When scandium chromite in No. 62 is calculated with DFT-PBEsol (remark: not the ground state), the highest spin moment of any atom is 2.430 Bohr magnetons. Experimentally, it has an ordered moment of 2.7 μB (for Cr, at 1.5 K, by neutron diffraction, on a powder).
When the NaCuZrTe3 (100) surface in No. 62 (7.4 Å thin film) is calculated with hybrid DFT (HSE06), the electron affinity χ is 3.38 eV.
We ran hybrid DFT (HSE06) on Cd6Hg2PS7 in No. 35 (middle pair) and found that its computed width of the largest electronic gap close to EF is 1.035 eV, its computed energy of the lowest unoccupied state relative to the highest occupied state is 0.000 eV and its highest spin moment of any atom is 0.388 Bohr magnetons.
We ran DFT-PBEsol on Rh5Co8Ni3 in No. 156 and found that its cell parameter a is 2.569 Å and its c-axis lattice parameter is 32.53 Å.